DFT results

[GGA-PBEsol] Li4Cl3Br (C2/m): calculated band gap = 5.46 eV
[MS2] SnC (Fm-3m): calculated band gap = 0.00 eV
[PBE0@PBE] lithium tellurite (Cc), (100) in-plane biaxial strain of -1%: calculated band gap = 4.64 eV
[HSE06@PBE] WMoS2Se2 (P3m1), ε_biax = +2% in the (0001) plane, all other strains zero: calculated band gap = 0.72 eV; vs experimental value: WMoS2Se2 (alloy, P63/mmc): optical gap = 1.74 eV (nanostructure, UV-Vis absorbance)
[r²SCAN+rVV10] TaMoSSe3 (P3m1), (0001) in-plane biaxial strain of +0.5%: calculated band gap = 0.00 eV
[GGA-PBE] cesium oxide (R-3m), +3% shear deformation between [0001] and [1-100]: calculated band gap = 0.55 eV; vs experimental value: unstrained Cs2O (R-3m): band gap = 2.0 eV (approximate)
[SCAN] α-MnS (Fm-3m), +2.4% biaxial strain in the (001) plane (remark: not the ground state): calculated band gap = 0.00 eV
[GFN1-xTB (tight binding)] GeSi2N4 (Pm), +1% uniaxial strain along [100]: calculated band gap = 3.89 eV